tetragonal HgZn4Te5 (space group I-4)
functional: HSEsol
heat of formation: -0.52 eV per atom

tetragonal Tl2TeCl4 (space group P4/mmm)
functional: r2SCAN+rVV10
mass per unit volume: 5.10 g/cm³
energy relative to competing phases: 76 meV atom⁻¹
crystal binding energy relative to isolated atoms: 2.72 eV per atom

tetragonal Tl2MnSiSe4 (space group I-42m)
functional: HSE06 hybrid DFT
theoretical band gap: 1.19 eV

orthorhombic BPS4 (boron thiophosphate) (space group I222)
functional: r2SCAN+rVV10
heat of formation: -0.35 eV per atom

monoclinic Ca2Zr3O8 (space group C2/m)
functional: r2SCAN meta-GGA
heat of formation: -3.57 eV per atom

trigonal Li2BaTe2 (space group P-3m1)
functional: DFT (PBE)
mass per unit volume: 4.28 g/cm³
crystal binding energy relative to isolated atoms: 3.33 eV per atom

monoclinic YAuSe2 (space group C2/m)
functional: r2SCAN+rVV10
theoretical minimum vertical gap between the valence and conduction bands: 2.29 eV

hexagonal Mg3Ag (space group P6_3/mmc)
functional: r2SCAN meta-GGA
V/N: 19.8 Å^3/atom

tetragonal KLiF2 (space group I-42d)
functional: r2SCAN meta-GGA
V/N: 13.8 Å^3/atom

hexagonal Fe3GeTe2 (FGT) (space group P6_3/mmc)
functional: r2SCAN meta-GGA
V/N: 20.3 Å^3/atom

rhombohedral Mn6Co13Ga4Al9 (space group R-3m)
functional: r2SCAN meta-GGA
V/N: 12.1 Å^3/atom

orthorhombic TlCu2IBr2 (space group Cmcm)
functional: r2SCAN meta-GGA
heat of formation: -0.50 eV per atom

rhombohedral Eu7O7Br4 (space group R3m)
functional: DFT (PBE)
heat of formation: -2.69 eV per atom

CsMn2Cl6 (space group Fd-3m)
functional: DFT (PBE)
net spin moment: 1.00 Bohr magnetons per atom

monoclinic Na2Ni3O6 (space group C2/m)
functional: r2SCAN+U
heat of formation: -1.23 eV per atom

tetragonal MgZrF6 (magnesium hexafluorozirconate) (space group P4_2/m)
functional: r2SCAN+rVV10
heat of formation: -3.98 eV per atom

monoclinic MnVBr4 (space group P2_1/c)
functional: r2SCAN+U
mass per unit volume: 4.47 g/cm³
energy relative to competing phases: 61 meV atom⁻¹

VMo2P3 (space group P63/mmc)
functional: r2SCAN meta-GGA
V/N: 14.0 Å^3/atom

cubic Tl3NbTe4 (space group I-43m)
functional: HSE06 hybrid DFT
net spin moment: 0.00 Bohr magnetons per atom

tetragonal MoClF2 (space group I4_1/amd), transition: Néel
functional: PBE force theorem, mean field
Néel point from molecular-field theory with force-theorem exchange constants: 408 K

cubic Ba2ScUO6 (space group Fm-3m)
functional: r2SCAN meta-GGA
mass per unit volume: 7.05 g/cm³
energy relative to competing phases: -79 meV atom⁻¹
crystal binding energy relative to isolated atoms: 6.64 eV per atom

rhombohedral YFe(BO3)2 (space group R-3)
functional: r2SCAN+U
V/N: 10.4 Å^3/atom

orthorhombic VTc3Ru2Rh2 (space group Pmm2)
functional: r2SCAN meta-GGA
V/N: 13.7 Å^3/atom

PH2Cl2 (space group P1)
functional: r2SCAN+D4
net spin moment: 0.00 Bohr magnetons per atom

RbNaLi3Br5 (space group P21)
functional: DFT (PBE)
V/N: 31.5 Å^3/atom

tetragonal Cs5Rb2Ni2F11 (space group I4mm)
functional: r2SCAN+U
largest atomic magnetic moment: 1.74 Bohr magnetons
saturation magnetization: 0.00 T

PtCd (space group P4/mmm)
functional: the RPA on formation and cohesion (on PBEsol's orbitals)
formation energy from exact exchange plus RPA correlation (EXX+RPA): -0.39 eV per atom

trigonal SrRu2O6 (space group P-31m)
functional: r2SCAN meta-GGA
largest atomic magnetic moment: 1.41 Bohr magnetons
saturation magnetization: 0.00 T
energy of the lowest non-ferromagnetic order relative to the ferromagnetic state: -206.7 meV per magnetic atom
observed: ordered moment 1.425 μB (for Ru, 7.5 K, neutron powder diffraction)

triclinic Li5Al3V2O10 (space group P1)
functional: r2SCAN+U
V/N: 8.2 Å^3/atom

monoclinic KAuI3 (space group P2_1/c)
functional: HSE06 hybrid DFT
theoretical minimum vertical gap between the valence and conduction bands: 0.89 eV

rhombohedral Cu3ScS3 (space group R-3)
functional: r2SCAN meta-GGA
mass per unit volume: 4.85 g/cm³
energy relative to competing phases: 10 meV atom⁻¹
crystal binding energy relative to isolated atoms: 4.45 eV per atom

Ti7O10 (space group Cm)
functional: r2SCAN+U
theoretical band gap: 0.00 eV